SevenNet-l3i5 (machine-learned potential) gives ordered Ga0.4Sc0.6N in C2/m a mean atomic volume of 11.0 Å^3/atom.
HSE12s gives Mn3Co3Ni2 in Immm (+3% isotropic strain within the (100) plane) a calculated bandgap of 0.00 eV.
AM05 gives Ca3TaO6 in C2/m a mean atomic volume of 13.6 Å^3/atom.
PBEsol+DMFT gives Mo2RuNiSi2 in F-43m a calculated bandgap of 0.00 eV.
PBEsol+SOC predicts that Sr2RhCoN in P4/mmm has an average DOS within approximately ±0.2 eV of the Fermi level of 0.931 states/eV per atom, a largest on-site spin moment of 1.641 μ_B and a magnitude of the largest atomic orbital magnetic moment of 0.209 μ_B.
MS-PBEl predicts that TiMo2Al2 in P4/mbm has an average DOS within approximately ±0.2 eV of the Fermi level of 0.338 states/eV per atom.
DD-r2SCANH gives YScO4 in Cm a calculated min. direct gap of 6.357 eV.
MACE-MPA-0 (machine-learned potential) predicts that Y4AlIn3O12 in P-1 has a lowest optical phonon frequency at Γ (imaginary shown as negative) of 84.32 cm^-1.
r2SCAN+D3(BJ) predicts that TiPt2Se3Te3 in P31m (+2.4% isotropic strain within the (0001) plane) has a mean atomic volume of 24.6 Å^3/atom.
N12-SX gives Ca3SnF2 in Cmcm (at 1.5 GPa) a calculated min. direct gap of 1.398 eV.
DFT (PBEsol) gives SrPt2O6 in P-31m (remark: without LO-TO splitting) a highest Γ-point phonon frequency of 641 cm^-1.
GW (G0W0 from HSE06) gives krypton in R-3m a calculated min. direct gap of 11.80 eV and a median energy of optical transitions of 17.45 eV. Experiment gives Kr (solid, Fm-3m) a band gap of 11.6 eV (single crystal).
DFT (r2SCAN) predicts that manganese gallium selenide in I-4 has a calculated bandgap of 1.65 eV. Experimentally, it has a band gap of 2.5 eV (single crystal, 298 K, optical absorption edge).
hybrid DFT (HSE06) predicts that ZnSnS in P21/m has a calculated bandgap of 0.00 eV.
optB88-vdW gives HfZrB in P2/m an average DOS within approximately ±0.4 eV of the Fermi level of 0.637 states/eV per atom.
PET-OMat-S (machine-learned potential) predicts that PdMoO4 in P2/c has a VRH shear modulus G of 40.47 GPa, a VRH Young's modulus of 108.6 GPa, a VRH Poisson's ratio of 0.341, a longitudinal wave speed cL in a polycrystal of 5.204 km/s, a polycrystalline transverse sound velocity of 2.555 km/s and a θD^el of 374.3 K.
MS0 predicts that Nb4Pt2In5 in P2/m has an average DOS within approximately ±0.4 eV of the Fermi level of 0.513 states/eV per atom.
DFT-LDA predicts that iodine pentafluoride in Cmc21 (+1% isotropic strain within the (001) plane) has a mean atomic volume of 14.1 Å^3/atom. Experimentally, unstrained IF5 (C2/c) has a volume of 15.91 Å³/atom (diffraction).
SOGGA gives ordered Ga0.625Al0.375P in Amm2 (ε = -3% along [001], all other strain components zero) a strain energy of 7.916 meV atom⁻¹ and a σ_uniaxial (tensile > 0) of -4.093 GPa.
r2SCAN0 predicts that ordered CuIn0.5Al0.5Se2 in C2 has a median energy of optical transitions of 6.869 eV.
rev-vdW-DF2 predicts that BiNSe2F6 in Cmmm (remark: doubtful: two programs disagree under rev-vdW-DF2) has a harmonic mean of the directional hole effective masses of 0.464 m_e.
DFT-LDA predicts that cadmium metaborate in I4/m (ε = -3.6% along [001], all other strain components zero) has a calculated bandgap of 2.77 eV.
DFT (r2SCAN) predicts that Mg3Y4Ag in P4/mmm (-1.5% biaxial (110) strain at constant perpendicular cell length) has an average DOS within approximately ±0.2 eV of the Fermi level of 0.959 states/eV per atom, a strain energy of 4.516 meV atom⁻¹ and a mean biaxial stress (tension positive) of -1.887 GPa.
hybrid DFT (HSE06) predicts that Sc3FeO6 in Cmc21 (FM spin arrangement) has a calculated bandgap of 3.89 eV.